Calculated properties

HSE06 hybrid DFT predicts that CuAgGeS3 [Cm] (-0.75% biaxial strain in the (001) plane) has a calculated lowest direct bandgap of 0.704 eV.
r2SCAN meta-GGA gives TaMn₄Mo₅ [P4/mmm, #123] (remark: doubtful) a stiffness matrix element C13 of 115.1 GPa, a stiffness matrix element C33 of 209.4 GPa, a stiffness matrix element C44 of 49.89 GPa, a largest single-site spin moment (m_max) of 2.831 μB, a ν_VRH of 0.357 and a vL (polycrystal) of 4.724 km s⁻¹.
HSE06 hybrid DFT gives ScGaAl2N4 [P1] an E_form of -1.28 eV per atom.
DFT (PBEsol) gives HfPd6Al [Cmmm] (P4/mmm order) a V/N of 14.9 Å3/atom.
r2SCAN meta-GGA predicts that Ca₃Sc₃Sn₂TaO₁₄ [P321, #150] (at 6 GPa) has a V/N of 13.4 Å3/atom.
r2SCAN+D3(BJ) gives V₂Pt₂Se₇Te [P3m1, #156] (alternating spin-up and spin-down (101̄0) planes) a net magnetic moment μ of 0.00 μB/atom.
PET-OMat-S (machine-learned potential) gives GdY₂Ag₃In₃ [Amm2, #38] ((001)-plane biaxial strain: +1%) a V/N of 24.1 Å3/atom.
r2SCAN meta-GGA predicts that TaTi₆ [I4/mmm, #139] has a bulk modulus B of 116 GPa.
LAK predicts that CaC₄O₄ [I4₁/amd, #141] (+1.6% uniaxial deformation along [100]) (remark: doubtful) has a directionally averaged hole effective mass (harmonic mean) of 3.191 mₑ.
DFT-LDA predicts that VMo3 [Fm-3m] (at 2.5 GPa) has a density of electronic states g(E) within roughly 0.2 eV on either side of the Fermi level of 0.542 states/eV per atom and a mean magnitude of the group velocity on the Fermi surface of 6.410 10⁵ m/s.
r2SCAN meta-GGA predicts that wurtzite SiGe has a cell length a of 3.904 angstrom, a c-axis lattice parameter of 6.452 angstrom, a mass density of 3.928 g/cm3 and an avg. NN distance rNN of 2.396 angstrom.
HSE06 hybrid DFT gives SnHgZn₂S₄ [I4̄2m, #121] (remark: doubtful: two programs disagree under PBEsol) an effective mass of electrons of 0.83 mₑ.
DFT (PBEsol) gives Li₃PO₄ [I4̄2m, #121] an E_form of -2.47 eV per atom. Measurements on Li3PO4 (phase not stated) find a formation enthalpy of -2095.8 kJ/mol (298.15 K).
DFT (PBEsol) gives wurtz-stannite Cu₂ZnSiS₄ (-0.75% uniaxial deformation along [001]) a V/N of 17.5 Å3/atom. As measured, unstrained Cu2ZnSiS4 (Pmn21) has a volume of 18.26 Å³/atom (296 K, diffraction).
evGW@r2SCAN predicts that HgF₂ [Pnma, #62] has a calculated band-gap energy of 3.42 eV.
DFT-LDA predicts that Li₂BeSn [F4̄3m, #216] has an E_form of -0.24 eV per atom.
rMS-RPBEl predicts that CoPt2PdGe4 [Pm] (remark: doubtful: it includes the strain energy of another functional's geometry) has an E_form of -0.49 eV per atom.
PET-OMAD-S (machine-learned potential) predicts that SnPb6Si [Amm2] has a bulk modulus B of 37 GPa.
r2SCAN meta-GGA predicts that In₂GeS [Pmn2₁, #31] (at 3 GPa) has a V/N of 26.4 Å3/atom.
mBEEF predicts that Tl2AgSb [Amm2] (at 1 GPa) has a density of electronic states g(E) within roughly 0.2 eV on either side of the Fermi level of 0.317 states/eV per atom and a mean magnitude of the group velocity on the Fermi surface of 8.113 10⁵ m/s.
rev-vdW-DF2 gives 4H-SnS₂ (at 4 GPa) an energy at which optical absorption first reaches 10 per micrometre of 1.975 eV, a R at 589 nm of 37.78 %, a refractive index at a wavelength of 589 nm of 4.057, a 589 nm extinction coefficient of 0.715, a refractive index at a wavelength of 193 nm of 1.933 and a 193 nm extinction coefficient of 2.674. In the lab, SnS2 (CdI2 type, P-3m1) at ambient pressure shows a refractive index of 2.72 (single crystal, at 2100 nm, in the basal plane, 300 K, reflectivity).
HSE06 hybrid DFT gives BaTa₃O₈ [C2/m, #12] a density of electronic states g(E) within roughly 0.4 eV on either side of the Fermi level of 0.210 states/eV per atom.
HSE06 hybrid DFT predicts that TiTaFeCo [F4̄3m, #216] ((001)-plane biaxial strain: -1%) (remark: doubtful) has a density of electronic states g(E) within roughly 0.2 eV on either side of the Fermi level of 0.291 states/eV per atom, a spin polarisation near the Fermi level of 51.93 % and a largest single-site spin moment (m_max) of 1.843 μB.
r2SCAN meta-GGA predicts that V₃Al [Pm3̄n, #223] ((001)-plane biaxial strain: +1.5%) (remark: doubtful) has an elastic strain energy of -1.869 meV per atom.